Computed values

When GeTe2 (P3121) is calculated with HSE06 hybrid DFT (remark: without LO-TO splitting), the highest-frequency Γ mode without LO–TO splitting is 236 1/cm.

When MoTa2W4 (R-3m, No. 166) (+0.8% uniaxial strain along [0001]) is calculated with DFT (PBEsol) (remark: without LO-TO splitting), the highest-frequency Γ mode without LO–TO splitting is 238 1/cm.

We ran PET-OMat-S (machine-learned potential) on Ba2Rh2Zn (Immm, No. 71) (remark: without LO-TO splitting) and found that its highest-frequency Γ mode without LO–TO splitting is 208 1/cm.

When AlB2InP4 (Pmm2, No. 25) (at 10 GPa) is calculated with HSE06 hybrid DFT (remark: without LO-TO splitting), the highest-frequency Γ mode without LO–TO splitting is 725 1/cm.

In experiments on unstrained O2Si (rutile (stishovite), P42/mnm), the highest zone-centre phonon is 967 cm⁻¹ (Raman scattering). When orthorhombic tridymite (O2Si) (C2221, No. 20) (-1% uniaxial strain along [001]) is calculated with DFT (PBEsol) (remark: without LO-TO splitting), the highest-frequency Γ mode without LO–TO splitting is 1236 1/cm.

When Cd3HgO4 (Pmmm, No. 47) (+3% uniaxial strain along [010]) is calculated with BEEF-vdW (remark: without LO-TO splitting), the highest-frequency Γ mode without LO–TO splitting is 381 1/cm.

When WC-type MoN (P-6m2, No. 187) is calculated with r2SCAN meta-GGA (remark: without LO-TO splitting), the highest-frequency Γ mode without LO–TO splitting is 503 1/cm.

When AlIr2Nb (Fm-3m, No. 225) is calculated with PET-MAD-S 1.6 (machine-learned potential) (remark: without LO-TO splitting), the highest-frequency Γ mode without LO–TO splitting is 252 1/cm.

When PtIr2Cu3 (P-6m2) is calculated with DFT (PBEsol) (remark: without LO-TO splitting), the highest-frequency Γ mode without LO–TO splitting is 242 1/cm.

When AsCsLi4NaP (Pmm2, No. 25) is calculated with DFT (PBEsol) (remark: without LO-TO splitting), the highest-frequency Γ mode without LO–TO splitting is 459 1/cm.

When BeCd2S4Zn (R3m, No. 160) (+1.2% uniaxial strain along [11-20]) is calculated with DFT (PBEsol) (remark: without LO-TO splitting), the highest-frequency Γ mode without LO–TO splitting is 602 1/cm.

When A15 IrMo3 is calculated with PET-OMAD-S (machine-learned potential) (remark: without LO-TO splitting), the highest-frequency Γ mode without LO–TO splitting is 264 1/cm.

Experiment gives MgV2O6 (C2/m) a highest zone-centre phonon of 925 cm⁻¹ (powder, Raman). We ran r2SCAN meta-GGA on MgV2O6 (C2/m) (remark: doubtful: this method may have relaxed the cell to another structure than the given one; without LO-TO splitting) and found that its highest-frequency Γ mode without LO–TO splitting is 1015 1/cm.

We ran r2SCAN meta-GGA on LaTe2 (C2/m, No. 12) (+1.5% uniaxial strain along [100]) (remark: without LO-TO splitting) and found that its highest-frequency Γ mode without LO–TO splitting is 153 1/cm.

When Br2ClSi (C2/m, No. 12) (at 1 GPa) is calculated with MACE-MPA-0+D3(BJ) (machine-learned potential) (remark: without LO-TO splitting), the highest-frequency Γ mode without LO–TO splitting is 604 1/cm.

We ran HSE12s on CGe2Sn3 (I-4m2, No. 119) (remark: without LO-TO splitting) and found that its highest-frequency Γ mode without LO–TO splitting is 472 1/cm.

When AsLa2Pd2Sn (P-6m2, No. 187) (at 2 GPa) is calculated with HSE06 hybrid DFT (remark: without LO-TO splitting), the highest-frequency Γ mode without LO–TO splitting is 218 1/cm.

We ran HSE06 hybrid DFT on MgSrZn2 (R-3m, No. 166) (on the lattice of SrMgCu2) (remark: without LO-TO splitting) and found that its highest-frequency Γ mode without LO–TO splitting is 304 1/cm.

We ran PET-OMat-S (machine-learned potential) on BaEu3Zn2 (P4mm, No. 99) (remark: without LO-TO splitting) and found that its highest-frequency Γ mode without LO–TO splitting is 111 1/cm.

We ran r2SCAN meta-GGA on Cs2I4Se (I4/mmm, No. 139) (-1.5% biaxial strain in the (001) plane) (remark: without LO-TO splitting) and found that its highest-frequency Γ mode without LO–TO splitting is 139 1/cm.

We ran r2SCAN meta-GGA on S5Sn4 (I4/m, No. 87) (remark: without LO-TO splitting) and found that its highest-frequency Γ mode without LO–TO splitting is 206 1/cm.

When STe4Zn5 (R3m, No. 160) is calculated with r2SCAN meta-GGA (remark: without LO-TO splitting), the highest-frequency Γ mode without LO–TO splitting is 306 1/cm.

When Br2ClTl (P1, No. 1) is calculated with r2SCAN+D3(BJ) (remark: without LO-TO splitting), the highest-frequency Γ mode without LO–TO splitting is 222 1/cm.

When AgCu8 (I4/mmm, No. 139) is calculated with r2SCAN meta-GGA (remark: without LO-TO splitting), the highest-frequency Γ mode without LO–TO splitting is 230 1/cm.